Compound; Space group; System; Method; Remark; Result; measured
PbCd4SeTe4; I4/mmm; -; PET-MAD-S 1.6 (machine-learned potential); -; "c44 20.25 GPa; Voigt-Reuss-Hill Poisson ratio ν_VRH 0.288; aggregate compressional wave velocity VP 3.330 km s⁻¹; polycrystalline transverse sound velocity 1.818 km s⁻¹; Debye characteristic temperature from elastic data 197.8 K"; -
VRb₂KO₄; I-42m; at p = 2.5 GPa; HSE06; -; calculated smallest valence-to-conduction band gap at the same k-point 5.613 eV; -
InPdZr; P6₃/mmc; -; r2SCAN; without LO-TO splitting; highest optical phonon frequency at Γ 237 cm-1; -
Zn₅S₂SeTe₂; R3m; uniaxially strained by +1% along [1-100]; HSE06; -; mean atomic volume 24.2 Å³/atom; -
ZnCdMg₂O₄; P-4m2; at p = 4 GPa; SCAN0; -; calculated smallest valence-to-conduction band gap at the same k-point 3.942 eV; -
MgO; P3m1; -; r2SCAN; -; "density 2.819 g/cm³; average distance from each atom to its closest neighbor 1.973 Å; unit-cell parameter a 3.243 Å; Mg-site bond length averaged over the 4 nearest neighbours 1.976 Å"; MgO (periclase, Fm-3m): density = 3.6 g/cm³ (298 K)
SnGaKSeS₃; P1; -; PBEsol; -; bulk modulus K 16 GPa; -
hexagonal perovskite NiBaO₃; -; -; HISS+SOC; -; mean atomic volume 13.0 Å³/atom; volume = 13.20 Å³/atom (diffraction)